Calculated properties

delafossite CuGaO<sub>2</sub> (No. 166) by an optimally tuned hybrid with spin-orbit coupling → calculated band gap 2.93 eV; vs experiment: band gap = 2.55 eV (powder, optical absorption)
Sr3ZnNb2O9 (P-3m1) by DD-r2SCANH with spin-orbit coupling → calculated band gap 5.18 eV
tetragonal NbSiSb (No. 129) by rev-vdW-DF2 → calculated band gap 0.00 eV
rhombohedral Re<sub>3</sub>SnAs<sub>6</sub> (No. 166) by r2SCAN+rVV10 → calculated band gap 0.63 eV
monoclinic CsCrSbO<sub>6</sub> (No. 11) by HSE06 → calculated band gap 3.55 eV
tetragonal TeO<sub>2</sub> (No. 113) by HSE06 → calculated band gap 4.18 eV; vs experiment: TeO2 (amorphous): optical gap = 3.79 eV (bulk glass)
cubic In<sub>5</sub>Cr<sub>3</sub>O<sub>12</sub> (No. 199) by HSE06 → calculated band gap 2.88 eV
α-Zr<sub>2</sub>N<sub>2</sub>S by HSE06 → calculated band gap 1.42 eV; vs experiment: Zr2N2S (P63/mmc): optical gap = 2.9 eV (film, nanostructure, 99 nm, ellipsometry)
tetragonal YSeS (No. 129) by r2SCAN → calculated band gap 0.00 eV
cubic In<sub>3</sub>TaSe<sub>4</sub> (No. 217) by HSE06 with spin-orbit coupling → calculated band gap 2.14 eV
Si2P4O3F2 (P-1) by HSE06 → calculated band gap 1.40 eV
tetragonal TlNi<sub>2</sub>S<sub>2</sub> (No. 139) by r2SCAN → calculated band gap 0.00 eV; vs experiment: band gap = 0 eV (ThCr2Si2-type tetragonal, metallic, no gap)
orthorhombic Cu<sub>2</sub>S (No. 63) by HSE06 → calculated band gap 0.90 eV; vs experiment: Cu2S (chalcocite, P21/c): band gap = 1.2 eV (direct)
rhombohedral In<sub>2</sub>NbS<sub>2</sub> (No. 160) by r2SCAN → calculated band gap 0.00 eV
zircon ScVO<sub>4</sub> by HSE06 → calculated band gap 4.17 eV; vs experiment: optical gap = 3.49 eV (77 K, lowest band of the luminescence excitation spectrum)
cubic SrWO<sub>3</sub> (No. 221) by r2SCAN → calculated band gap 0.00 eV
orthorhombic ordered NaMg<sub>0.5</sub>Zn<sub>0.5</sub>P (No. 72), start: r²SCAN by GW (G0W0 from r2SCAN) → calculated band gap 2.54 eV
hexagonal MgNi<sub>3</sub>Be<sub>2</sub> (No. 191) by r2SCAN → calculated band gap 0.00 eV
orthorhombic Cs<sub>2</sub>MgH<sub>4</sub> (No. 62) by HSE06 → calculated band gap 4.86 eV
monoclinic Li<sub>3</sub>PbI<sub>5</sub> (No. 8) by HSE06 → calculated band gap 2.74 eV
monoclinic KSeO<sub>2</sub>F (No. 11) by HSE06 → calculated band gap 4.88 eV
monoclinic Rb<sub>2</sub>ZnTiO<sub>4</sub> (No. 9) by r2SCAN → calculated band gap 4.31 eV
orthorhombic Rb<sub>2</sub>Te<sub>3</sub> (No. 62) by HSE06 → calculated band gap 1.40 eV
NaCaTi2SiO6(PO4) (C2) by GW (G0W0 from r2SCAN) → calculated band gap 5.37 eV
hexagonal GaBr<sub>3</sub> (No. 194) by HSE06 → calculated band gap 2.20 eV
CsZnSb (P-6m2) by HSE06 → calculated band gap 1.20 eV
trigonal BiSI (No. 156) by HSE06 → calculated band gap 2.48 eV; vs experiment: BiSI (Pnma): optical gap = 1.58 eV (light polarised E perpendicular to c)
tetragonal ordered CdIn<sub>0.5</sub>Al<sub>0.5</sub>S<sub>2</sub> (No. 121) by HSE06 → calculated band gap 1.02 eV
monoclinic SrAl<sub>4</sub>O<sub>7</sub> (No. 15) by GW (G0W0 from r2SCAN) → calculated band gap 6.96 eV; vs experiment: SrAl4O7 (C2/c): optical gap = 5.11 eV (powder, doped with 15% Dy3+, combustion synthesis, UV absorption)
TiGe2O6 (P-31m) by HSE06 → calculated band gap 3.77 eV
KMgSb (F-43m) by r2SCAN → calculated band gap 1.16 eV
tetragonal K<sub>2</sub>SbO(PO<sub>4</sub>) (No. 129) by HSE06 → calculated band gap 4.93 eV